Computed values

LDA gives a Pb dopant on a Mg site (PbMg) in MgPt₂ in I4₁/amd, No. 141 (on 1 of 8 sublattice sites) (remark: doubtful: it includes the strain energy of another functional's geometry) a substitutional energy of 2.05 eV.
r²SCAN predicts that RbKLi₂Se₂ in P4mm, No. 99 has a cell parameter a of 4.553 Å and a c lattice constant of 7.403 Å.
PBEsol gives a sheet of TiSn₃S₂Se₆ an electron work function of 5.85 eV.
Experimentally, Ba2DySbO6 (Fm-3m) has a band gap of 4.52 eV (UV-Vis reflectance). PBEsol gives Ba2DySbO6 in Fm-3m a theoretical band-gap energy of 0.00 eV.
mBEEF gives UPtSn in P-62m (remark: doubtful: it includes the strain energy of another functional's geometry) a formation enthalpy of -0.52 eV/atom.
HSE03 gives the BaMnP (100) surface in P4/nmm, No. 129 (film 5.7 angstroms in thickness) (remark: doubtful: it includes the strain energy of another functional's geometry) an E_surf of 0.72 J/m^2.
TASK gives SnGe6Si in I-4 an optical absorption threshold at 10 per micron of 1.912 eV, a R(589 nm) of 43.16 %, a real refractive index (589 nm) of 4.623, an extinction coefficient at 589 nm of 0.956, a real refractive index (193 nm) of 1.172 and an extinction coefficient at 193 nm of 2.789.
HSE06 gives a neutral Te-on-Mo antisite defect (TeMo) (site 1 of 3) in TaMo₃Se₆Te₂ in Cm, No. 8 (24-atom supercell, elemental reference states) (remark: doubtful: it includes the strain energy of another functional's geometry) a defect formation enthalpy ΔHf of 4.18 eV.
In the lab, ZnSe (F-43m) shows a surface energy of 0.6 J/m² ((110) face, fracture energy, fracture experiments). LDA predicts that the zinc selenide (010) surface in Pmmn, No. 59 (film 12.3 angstroms in thickness) (remark: doubtful: it includes the strain energy of another functional's geometry) has an E_surf of 0.30 J/m^2.
r2SCAN+D3(BJ) gives a sheet of NbS2 in R-3m (4 layers) a cleaving energy of 0.46 J/m^2.
PBEsol+DMFT gives KRhSeS in C2/m, No. 12 a long-time d-shell moment in the paramagnet (maximum over sites) of 0.032 Bohr magnetons and a largest instantaneous d-electron local moment of 1.162 Bohr magnetons.
LDA predicts that a (110) film of Mg₂ZrTi (thickness ≈ 8 Å) has a DOS within ~0.2 eV of EF of 1.207 states/eV per atom.